HSE06 gives CsCl-type CsAu in Pm-3m a calculated least direct gap of 1.82 eV, a calculated band gap with spin-orbit coupling of 1.14 eV and a calculated least direct gap with spin-orbit coupling of 1.46 eV. In the lab, it shows an optical gap of 2.6 eV (optical absorption).
r2SCAN predicts that zirconium zinc arsenide (Zr₂ZnAs) in P2₁/m has a calculated band gap of 0.00 eV.
r2SCAN+rVV10 predicts that calcium lanthanum yttrium selenide (Ca₄LaY₃Se₈) in R3̄m has a wavelength (dip in reflectance) of 550 nm and a reflectance (dip in reflectance) of 7 %.
r2SCAN gives Fe3Co in P4/nmm a states at the Fermi level of 0.38 per eV per atom.
r2SCAN+rVV10 gives the Nb-Bi compound NbBi₂ in C2/m an electrons per atom (filled shells, Nb 4d) of 4.4, a band centre from the Fermi level (filled shells, Nb 4d) of -1.94 eV, an electrons per atom (filled shells, Bi 6s) of 1.7, a band centre from the Fermi level (filled shells, Bi 6s) of -11.07 eV, an electrons per atom (filled shells, Bi 6p) of 3.2 and a band centre from the Fermi level (filled shells, Bi 6p) of -2.95 eV.
r2SCAN+rVV10 gives Fr₂TeSe₈ in P1̄ an energy above hull of 47 meV/atom, a density of 5.21 g/cm³ and a formation energy with spin-orbit coupling of -0.432 eV/atom.
r2SCAN+rVV10 predicts that Ba₂IBrF₂ in P4mm has a calculated least direct gap with spin-orbit coupling of 4.50 eV.
r2SCAN predicts that MgB₄O₇ in Cmcm has an electron effective mass of 0.60 m_e.